Computed values

PBEsol gives rhombohedral cuprous nitrate (#167) a B$_0$ of 80 GPa.
r2SCAN gives ZnHgSn2O6 (R3) (on the lattice of ZnHgPb2O6) a mean distance to the closest neighbouring atom of 2.138 Å and a mean Sn-site bond distance (CN = 6) of 2.143 Å.
PBEsol predicts that monoclinic ZnCd$_3$SSe$_2$Te (#8) has an electron effective mass m* of 0.07 m_e.
LDA gives tetragonal ZrIr$_2$Zn (#123) a calculated VBM–CBM gap of 0.00 eV.
rev-vdW-DF2 gives hexagonal YRu$_6$P$_4$ (#187) a calculated VBM–CBM gap of 0.00 eV.
PET-OMAD-S (machine-learned potential) predicts that rhombohedral LiScSe$_2$ (#166) has a softest optical mode frequency at q = 0 (negative if unstable) of 126.2 cm^-1, a lattice thermal conductivity at 300 K, averaged over x, y and z of 3.537 W/m-K, a κ$_{lat}$ ⊥ c at 300 K of 4.391 W/m-K, a c-axis lattice thermal conductivity at 300 K of 1.831 W/m-K and a mean phonon thermal conductivity κ$_{ph}$ at 300 K, excluding phonon-isotope scattering of 3.608 W/m-K.
In the lab, unstrained ZnS (F-43m) shows a highest zone-centre phonon of 277 cm⁻¹ (Raman scattering at room temperature). PBEsol gives 10H-ZnS (P63mc) (-2.4% biaxial strain in the (0001) plane, other dimensions held) (remark: without LO-TO splitting) a highest phonon wavenumber at q = 0 (without LO–TO splitting) of 359 cm^-1.
In the lab, LaVO4 (monoclinic monazite, P21/c) shows a band gap of 3.4 eV (powder, 300 K, diffuse reflectance). CAM-B3LYP gives LaVO4 (I41/a) a calculated VBM–CBM gap of 8.05 eV.